compound  symmetry  system  theory  remark  result  measured
Pt3 S1 Se3 Te2  Cm  +1% (001) biaxial strain  rev-vdW-DF2  -  volume 22.6 Å³ per atom  -
C2 Ge1 Si4  R3m  (0001)-plane biaxial strain: +1.5%, cell clamped out of plane  HSE06  -  density of states within about 0.4 eV of the Fermi level 0.111 states/eV per atom; energy relative to the unstrained cell 4.864 meV/atom; mean in-plane stress, positive in tension 3.475 GPa  -
O5 Sc2 Sr2  P4/mmm  -2.25% (100) biaxial strain  MACE-MPA-0+D3(BJ) (machine-learned potential)  -  energy relative to the unstrained cell 4.709 meV/atom; mean in-plane stress, positive in tension -2.794 GPa  -
Ba2 Bi1 Mg2 P2 Sb1 Sr2  Cm  -  BLYP  doubtful  mean electron mass 0.20 electron masses  -
Y5ZrZn6  Immm  -  HSE06  -  calculated band gap 0.00 eV  -
C1 In2 O1  R3̄m  -  PBEsol  -  volume 14.7 Å³ per atom  -
F4 Sn1  C2/c  at 3 GPa  rVV10  -  volume 11.3 Å³ per atom  F4 Sn1 (I4/mmm) at ambient pressure: volume 13.01 Å³/atom (diffraction)
La4 O11 Ta2  P1̄  -  PBEsol  -  volume 14.2 Å³ per atom  -
Ag1 F3 Li2  P3̄m1  at 6 GPa  r2SCANh  -  calculated smallest direct gap 3.969 eV; median energy of the optical transitions 12.15 eV  -
Er1 Fe5 Sn5 Zr4  R3m  -  PBE  -  energy of formation -0.17 eV per atom  -
Al1 Ga1 O7 Zn4  P6₃/mmc  -  PBEsol  -  volume 11.0 Å³ per atom  -
C5 Si2 Ta2 Ti1  P3m1  at 10 GPa  r2SCAN  -  change in volume -4.434 %  -
La1 N1 O1 V1  P4/mmm  -  LDA (VWN)  -  net moment 0.00 μB per atom  -
Nb1 Rh1  Pmma  -  TPSS  -  density of states within about 0.2 eV of the Fermi level 1.017 states/eV per atom; mean Fermi velocity 4.108 10⁵ m/s  -
In4SiS3  P2/c  -  LDA  doubtful: it includes the strain energy of another functional's geometry  energy of formation -0.38 eV per atom  -
Mn4 Pt3  R3  -  HSE06  not the ground state  density of states within about 0.2 eV of the Fermi level 0.397 states/eV per atom; spin polarisation near the Fermi level -29.08 %; largest spin moment on one atom 4.405 μB  -